Computed values

Mg4ZnCdO6 (C2, No. 5) by HSE12 -> computed smallest direct gap 4.484 eV
alpha-cristobalite GeO2 (P41212), -2.4% uniaxial strain along [110], other dimensions held by r2SCAN meta-GGA -> computed smallest direct gap 4.203 eV; vs experiment: unstrained GeO2 (rutile, P42/mnm): band gap = 4.68 eV
Cd3MgSe4 (R3m, No. 160) by HSE06 hybrid DFT -> computed smallest direct gap 1.809 eV, hole mass (harmonic mean over directions) 0.342 m_e, shear modulus (Hill average) 16.72 GPa, Young's modulus (Hill average) 45.12 GPa, elastic constant C11 77.28 GPa, elastic constant C12 38.74 GPa
PbCO3 (R32, No. 155), in the BaCO3 lattice by HSE06 hybrid DFT -> computed smallest direct gap 4.522 eV; vs experiment: unstrained PbCO3 (Pnma): band gap = 4.4 eV
ScIn2BN4 (R3m, No. 160) by HSE06 hybrid DFT -> computed smallest direct gap 1.549 eV, hole mass (harmonic mean over directions) 0.536 m_e
chalcopyrite CuAlS2 (I-42d) by HSE06 hybrid DFT -> computed smallest direct gap 3.187 eV, hole mass (harmonic mean over directions) 0.792 m_e; vs experiment: band gap = 3.49 eV (300 K, optical), hole mass = 1.1 m_e (single crystal, heavy holes, topmost valence band V1, from exciton translation mass 1.0-1.3, exciton reflectivity analysis)
SiTe (Cmc2_1, No. 36), initial structure: P21 by BEEF-vdW -> computed smallest direct gap 0.370 eV
Ca2ZnNSb (P2_1/m, No. 11), (100) in-plane biaxial strain of -1% by DFT (PBEsol) (remark: doubtful: the gap is so narrow that the bands may be crossed or inverted) -> computed smallest direct gap 0.616 eV
Ba2UCdO6 (Fm-3m, No. 225) by PBE0-1/3 -> computed smallest direct gap 5.444 eV
LuBiO4 (I4_1/amd, No. 141) by DD-PBE0 -> computed smallest direct gap 2.355 eV
Cu2SnTe3 (Imm2, No. 44), at 1 gigapascals by HSE12s (remark: doubtful) -> computed smallest direct gap 0.440 eV
Ca2LaInS4 (P2/m, No. 10), (001) in-plane biaxial strain of -2.4% by r2SCAN0 -> computed smallest direct gap 1.795 eV
Si3GeO8 (Immm) by r2SCAN meta-GGA -> computed smallest direct gap 4.769 eV
Cd2Mg3S3Se2 (Imm2, No. 44) by mBJ -> computed smallest direct gap 3.121 eV
Sr2Y2O2S3 (C2/m, No. 12), in the Sr2Bi2O2S3 lattice by r2SCAN meta-GGA -> computed smallest direct gap 2.783 eV
CaPbTe2 (P4/mmm, No. 123) by DFT (PBEsol) -> computed smallest direct gap 0.954 eV